Simulation summary

crystal  symmetry  case  method  remark  result  measured
rock-salt MnS  -  -  DFT (LDA)  not the ground state  volume per atom 14.7 Å³/atom  volume = 17.82 Å³/atom (diffraction)
CoCu  P2/m  -  DFT-r2SCAN  -  magnetic moment per atom 0.89 μB per atom  -
ordered ZrS1.5Se0.5  -  2D slab, in the unit cell of Sn2S3Se  PBE+SOC  -  ionisation energy 6.02 eV  -
SiGe  P3m1  +2.25% shear strain between [1-100] and [0001]  PET-OMAD-S (machine-learned potential)  -  strain-induced change in total energy 1.389 meV per atom; shear stress 0.919 GPa  -
W  Im-3m  -  DFT-r2SCAN  -  near-Fermi-level density of states (DOS, window half-width ≈ 0.2 eV) 0.395 states/eV per atom; mean Fermi velocity ⟨v_F⟩ 8.559 10⁵ m/s; Voigt–Reuss–Hill shear modulus 161.1 GPa; E_Hill 413.8 GPa; c11 554.5 GPa; c12 202.5 GPa  shear modulus = 160.6 GPa (293 K), Young's modulus = 400 GPa (bcc), C11 = 501 GPa (bcc), C12 = 198 GPa (cubic, single crystal, 293 K)
IrNi3GeSi3  Pm  under biaxial strain of +1.5% in the (001) plane, other dimensions fixed  DFT-PBEsol  -  mean nearest-neighbour distance 2.335 Å; shortest center-to-vertex distance in the Ge coordination polyhedron 2.334 Å; distance from germanium to the furthest atom in its first coordination sphere 2.798 Å  -
TaWNi6  P-6m2  (0001) biaxial strain, ε = -0.8%  DFT-r2SCAN  -  lattice strain perpendicular to the (0001) planes 0.567 %  -
Cr3Si4As2  C222  on the lattice of V3Si4As2  DFT-PBEsol  -  mean nearest-neighbour distance 2.481 Å; mean bond length between the Cr site and its 10 nearest neighbours 2.606 Å  -